HSE06 run on BaAg2P4 in Fddd finished: computed bandgap energy = 0.0 eV
G0W0 with spin-orbit coupling run on ordered Mg₀.₅Zn₀.₅S in No. 115 finished: computed bandgap energy = 4.5 eV
r2SCAN+U run on CuZnO₂ in No. 5 finished: computed bandgap energy = 1.7 eV
HSE06 run on K₆NaAlGeO₇ in No. 198 finished: computed bandgap energy = 3.9 eV
HSE06 run on AcPtAs in No. 198 finished: computed bandgap energy = 0.3 eV
r2SCAN+D4 run on Bi₃Te₄ in No. 166 finished: computed bandgap energy = 0.0 eV
HSE06 run on rhombohedral Sb2Se3 in R-3m finished: computed bandgap energy = 0.3 eV [experiment: Sb2Se3 (Pnma): band gap = 1.15 eV]
r2SCAN run on Lu₂FeCo₃ in No. 212 finished: computed bandgap energy = 0.0 eV
HSE06 run on CsIr₃Te₈ in No. 2 finished: computed bandgap energy = 0.4 eV
G0W0 with spin-orbit coupling run on Tl2BaSnTe4 in I-42m finished: computed bandgap energy = 1.0 eV
HSE06 run on SrCaBr₂F₂ in No. 99 finished: computed bandgap energy = 6.4 eV
HSE06 run on ordered Zr₀.₅Ti₀.₅O₂ in No. 13 finished: computed bandgap energy = 4.8 eV [experiment: Zr0.5Ti0.5O2 (alloy, Pbcn): band gap = 3.65 eV (diffuse reflectance at room temperature)]
r2SCAN+rVV10 run on CsSr₂As in No. 166 finished: computed bandgap energy = 0.0 eV
HSE06 run on LaY₃C₂S₂ in No. 166 finished: computed bandgap energy = 0.1 eV
HSE06 run on Be₅CN₂ in No. 186 finished: computed bandgap energy = 2.7 eV
HSE06 run on Cs₄ZnSnSb₂Te₂ in No. 49 finished: computed bandgap energy = 1.4 eV
HSE06 run on CsMnBi in No. 129 finished: computed bandgap energy = 1.3 eV
an optimally tuned hybrid with spin-orbit coupling run on KNaCu₆S₄ in No. 164 finished: computed bandgap energy = 2.4 eV
r2SCAN run on ErHS in No. 187 (remark: 4f levels left out) finished: computed bandgap energy = 2.1 eV
HSE06 run on Li2SrSiTe4 in I-42m finished: computed bandgap energy = 1.3 eV
DD-r2SCANH run on MgBeSiO4 in Pnma finished: computed bandgap energy = 9.8 eV
HSE06 run on SrBeI₄ in No. 52 finished: computed bandgap energy = 4.5 eV
HSE06 run on BaCaTaN₃ in No. 14 finished: computed bandgap energy = 3.4 eV
r2SCAN+rVV10 run on Cs2NaPt3RhTe6 in R-3m finished: computed bandgap energy = 0.9 eV